Simulation summary

At the MACE-MPA-0 (machine-learned potential) level, MnCoFe₆ (No. 166) shows a volume of 11.6 Å³ per atom.

According to EAM (force field), WMo₃ (No. 10) ([001] axis strained uniaxially by -1.2%) has a volume of 15.7 Å³ per atom.

In experiments on NiSi (Pnma), the volume is 12.09 Å³/atom (diffraction). At the PET-MAD-S 1.6 (machine-learned potential) level, MnP-type NiSi (Pnma) shows a volume of 11.9 Å³ per atom.

At the vdW-DF-cx level, K₃PBr₆ (No. 225) shows a volume of 34.1 Å³ per atom.